Calculated properties

compound & symmetry & case & theory & result & measured \\
\hline
lithium hydride & Fm$\bar{3}$m & - & PBEsol+D3(BJ) & orientationally averaged electronic relative permittivity ε$_{r}$,∞ 4.872; long-wavelength refractive index n$_{∞}$ averaged over polarisation directions 2.207; birefringence Δn (n$_{e}$ − n$_{o}$) 0.000 & electronic permittivity = 3.6 (low temperature), refractive index = 1.9847 (at 589.2 nm, 298 K, prism refraction) \\
LaAu & Cmcm & +1% biaxial strain in the (001) plane & PET-OMat-S (machine-learned potential) & volume 28.2 A^3/atom & - \\
anatase titanium dioxide & - & - & DFT (PBE) & energy relative to the P3121 phase -40.86 meV per atom & - \\
Mg$_{3}$Al & Pm$\bar{3}$m & - & DFT (PBE) & volume 21.0 A^3/atom & - \\
sidorenkite (Na$_{3}$MnCPO$_{7}$) & - & +1.6% uniaxial strain along [010], other dimensions held & DFT (PBEsol) & largest atomic spin magnetic moment 4.379 Bohr magnetons; total energy per atom referenced to zero strain 0.755 meV per atom; applied uniaxial stress (σ > 0 for tension) 1.538 GPa & - \\
YOs$_{2}$Si$_{2}$ & I4/mmm & - & DFT (PBE) & DOS near E$_{F}$ (about ±0.2 eV) 0.592 states/eV per atom; direction-averaged Drude plasma frequency 4.686 eV; basal-plane Drude plasma energy ħω_p 4.269 eV; intraband plasma frequency ω$_{p}$ (E ∥ c) 5.425 eV; (ρλ)_avg over directions 11.89 10⁻¹⁶ Ω m²; (ρλ)_ab 14.02 10⁻¹⁶ Ω m² & - \\
SiGeO4 & Cmmm & - & DFT (PBE) & a-axis length 6.110 Å; unit-cell edge length b 6.182 Å; c-axis lattice parameter 2.791 Å; ρ 5.188 g/cm3; average nearest-neighbour interatomic distance 1.820 Å & - \\
ordered Hf$_{0.5}$Ti$_{0.5}$O$_{2}$ & P2$_{1}$/c & - & PBEsol+U & energy relative to the P$\bar{4}$m2 phase -74.70 meV per atom & - \\